Simulation summary

1. Sc₂SbSe (R3̄m, #166): MACE-MPA-0 (machine-learned potential) mean atomic volume 23.0 Å³ per atom
2. ZnTe (R-3m): PET-MAD-S 1.6+D3(BJ) (machine-learned potential) mean atomic volume 27.4 Å³ per atom [expt.: ZnTe (F-43m): volume = 28.22 Å³/atom (diffraction)]
3. monazite-type lead(II) selenate: r²SCAN+rVV10 mean atomic volume 14.8 Å³ per atom [expt.: volume = 14.95 Å³/atom (diffraction)]
4. Sr₂AlInBi₄ (Pmma, #51): DFT-r2SCAN mean atomic volume 30.6 Å³ per atom
5. Ca₄H₇F (P4̄3m, #215): TM mean atomic volume 13.1 Å³ per atom
6. LiTiAlGa (Pmm2): DFT-HSE06 mean atomic volume 15.1 Å³ per atom
7. Cs2TlRuF6 (Fm-3m): DFT-r2SCAN mean atomic volume 20.0 Å³ per atom
8. Cu₃AgPb₂Te₆ (P1, #1): DFT-PBEsol mean atomic volume 30.0 Å³ per atom
9. CaAgBi (P6₃mc, #186): DFT-PBEsol mean atomic volume 25.6 Å³ per atom
10. pyrite-type GeN2 (Pa-3): DFT-r2SCAN mean atomic volume 8.5 Å³ per atom
11. Y₄BS₃ (Cmmm, #65): r²SCAN-L mean atomic volume 20.7 Å³ per atom
12. IrSn₂Pb₂ (Pnc2, #30): PET-MAD-S 1.6 (machine-learned potential) mean atomic volume 25.3 Å³ per atom